First-principles data

Q: What does PET-MAD (on structures that it relaxed, not DFT) give for the (0001) surface of Pt2Pb3 in P63/mmc?
A: The barrier to splitting gaseous H2S by a learned potential, which relaxed the structures is 0.00 eV and the barrier to splitting adsorbed H2S by a learned potential, which relaxed the structures is 0.14 eV.

Q: What does DFT-PBE give for SrGa4 in I4/mmm?
A: The volume is 22 Å³ per atom.
When it is measured, the volume is 21.19 Å³/atom (diffraction).

Q: What does our DFT code and PySCF (periodic CASCI) give for Rb2NaGaF6:Cr³⁺ under a pressure of 4 GPa?
A: The ²E level is 1.948 eV, the ⁴T2 absorption is 1.907 eV, the Stokes shift of ⁴T2 is 0.381 eV and the emission energy is 1.526 eV.

Q: What does HSE (33% exact exchange) give for AlN doped to 10^16.5 cm⁻³ with magnesium, grown at 1150 °C in 10^−1 bar of hydrogen with the anion chemical potential a fraction 0.8 of the way from the anion-poor to the anion-rich limit, and subsequently annealed at 800 °C (remark: hydrogen from H2 or its compound with the anion, whichever gives it the lower chemical potential)?
A: The acceptor level is 0.908 eV.

Task: estimate the r2SCAN+U, scaled to measurement result for Ca3TeO6 in P2_1/c, No. 14.
Answer: energy of Mn²⁺'s emission from r2SCAN+U 2.12 eV

Task: estimate the r2SCAN+rVV10 result for Cu2B3N3I2 in P321, No. 150.
Answer: energy above competing phases 31 meV/atom

Task: estimate the DFT-r2SCAN result for Pt6Tl4B in R-3m, No. 166.
Answer: magnetic moment 0.0 μB per atom

Q: What does DFT-r2SCAN give for Pd4SbP in Cmc21?
A: The formation energy is -0.5 eV per atom.

Q: What does r2SCAN+rVV10 give for vacancy-ordered double perovskite K2TiCl6?
A: The hole mass in the heaviest direction is 1.76 mₑ, the holes' distance to the next band at their edge is 0.00 eV, the electrons' least distance to the next band, among the states near their edge is 0.00 eV and the holes' least distance to the next band, among the states near their edge is 0.00 eV.

Task: estimate the DFT code (r2SCAN) result for GaAs-based alloy (GaSb fraction: 50%, dopant: Zn, doping level: 10^19.3/cm³, growth temp.: 550 °C, anion share: 0.3).
Answer: log10 of the holes per cm³ 19.30, acceptor level 0.0164 eV, log10 of the solubility per cm³ 20.32 and supersaturation -0.421 eV

Q: What does DFT-r2SCAN give for ThPd2Ge2 in I4/mmm, No. 139?
A: The volume is 19 Å³ per atom.

Task: estimate the r2SCAN+rVV10 result for Sr2TeCl2 in P-3m1, No. 164.
Answer: calculated band gap 3.4 eV

Task: estimate the rev-vdW-DF2 result for K2HfI6 in P-3, No. 147.
Answer: formation energy -1.2 eV per atom

Q: What does DFT-r2SCAN give for NaScTiO4 in Pnma?
A: The electronic permittivity by r2SCAN is 4.53.

Q: What does DFT-r2SCAN give for CaNi3 in R-3m, No. 166?
A: The volume is 14 Å³ per atom.

Q: What does DFT-r2SCAN give for Li3CuTe2 in Ibam, No. 72?
A: The volume is 22 Å³ per atom.